Calculated properties

compound & space group & case & functional & remark & result & lab value \\
\hline
LuNbO$_{4}$(001) & C2/m & film thickness 13.5 Å & HISS+SOC & - & calculated VBM–CBM gap 5.54 eV & - \\
ordered CoGe$_{0.375}$Si$_{0.625}$ & R3 & neutral interstitial B atom, 64 atoms per supercell & PBEsol & - & calculated energy of the lowest unoccupied state relative to the highest occupied state 0.000 eV & - \\
ordered TiIn$_{0.8}$Ga$_{0.2}$ & P4/mmm & - & TM & - & density of states N(E) averaged over approximately E$_{F}$ ± 0.2 eV 0.803 states/eV per atom & - \\
AgBa$_{2}$Sr & R3m & - & r²SCAN & - & a-axis length 4.622 Å; c 34.33 Å; volumetric mass density 3.688 g cm⁻³; average nearest-neighbor distance ⟨d$_{NN}$⟩ 3.578 Å; shortest interatomic distance d$_{min}$ 3.211 Å & - \\
MgTiZn & P4/nmm & (001) surface, 10.3 Å film & r²SCAN & - & E$_{vac}$ − E$_{F}$ 3.72 eV & - \\
C$_{2}$InNb$_{4}$Ni & P$\bar{6}$m2 & - & HSE06 & - & calculated VBM–CBM gap 0.00 eV & - \\
CaCoP$_{2}$Rh & I$\bar{4}$m2 & - & PET-OMat-S (machine-learned potential) & - & minimum optical phonon frequency ω$_{min}$ at the Γ point (imaginary modes negative) 136.1 1/cm & - \\
I$_{6}$KMnSb & P312 & neutral I-site vacancy, 27 atoms per supercell & HSE06 & doubtful & calculated largest energy gap near the Fermi level 1.490 eV & - \\
As$_{2}$Ta(010) & C2/m & film thickness 8.4 Å & r²SCAN & - & surface energy 1.77 J/m2 & - \\
hexagonal La2O3 & P-3m1 & S substituting for O (6-fold site), 1 in 18 & r²SCAN & - & calculated largest energy gap near the Fermi level 4.042 eV; calculated energy of the lowest unoccupied state relative to the highest occupied state 4.042 eV & undoped La2O3 (P-3m1): band gap = 5.5 eV (optical edge) \\
AlIrRuZr & F$\bar{4}$3m & neutral Zr-on-Ru antisite defect, 32 atoms per supercell, pure elements as reference & SevenNet-l3i5 (machine-learned potential) & - & formation energy 1.60 eV & - \\
PbPdYb & P$\bar{6}$2m & Au substituting for Pd (next to 3 Pb and 6 Yb), with 5.56% gold & r²SCAN & doubtful: the average over energy may be far from the value at the Fermi level itself, and can even change the other way & density of states N(E) averaged over approximately E$_{F}$ ± 0.4 eV 4.327 states/eV per atom & - \\
PtPd9Sn2 & P4/mmm & Cd substituting for Sn, 1 in 4 & HSE06 & - & density of states N(E) averaged over approximately E$_{F}$ ± 0.4 eV 0.572 states/eV per atom & - \\
NbTa$_{3}$W$_{3}$ & Amm2 & - & r²SCAN & - & mean atomic volume 17.0 Å3/atom & - \\
Cl$_{3}$FrTl & - & (110)-oriented slab, roughly 8 Å in thickness, outermost Cl sites occupied by I & r²SCAN & - & electron affinity 4.82 eV & - \\
In3GaAl3N7 & Cm & Cd substituting for In (site 1 of 3), 1 in 6 & r²SCAN & doubtful: the moment doesn't fit the electron count, so bands are partly filled on this k-mesh & total magnetic moment per cell 0.507 μB; max. atomic spin moment m$_{s}$ 0.254 μB & - \\
AgLa$_{3}$Mg$_{2}$ & P4/mmm & Cu substituting for Ag, 1 out of 4 & PET-OMAD-S (machine-learned potential) & - & substitution energy 0.33 eV & - \\
O$_{2}$Tb$_{2}$Te(101) & I4/mmm & film thickness 3.7 Å & HSE06 & - & valence band maximum below the vacuum level 3.81 eV & - \\
BiCY$_{3}$ & P6$_{3}$/mmc & - & SevenNet-l3i5 (machine-learned potential) & - & mean atomic volume 25.1 Å3/atom & - \\
CsRu2As2 & I4/mmm & neutral Ru interstitial, 25-atom cell & r²SCAN & - & density of states N(E) averaged over approximately E$_{F}$ ± 0.4 eV 0.786 states/eV per atom & - \\
MgPtPd4 & Cmmm & (010) surface, 5.8 Å film & SOGGA & - & E$_{vac}$ − E$_{F}$ 5.09 eV & - \\
Ni$_{4}$Pd$_{4}$Pt(110) & I4/mmm & film thickness 11.3 Å & PET-OMat-S (machine-learned potential) & - & surface energy 1.64 J/m2 & - \\
Pd$_{5}$V(010) & Cmmm & film thickness 22.8 Å & vdW-DF-cx & doubtful & E$_{vac}$ − E$_{F}$ 4.74 eV & - \\
Mo3Al8 & C2/m & (100) surface, 4.5 Å film & MGGAC & - & E$_{vac}$ − E$_{F}$ 4.06 eV & - \\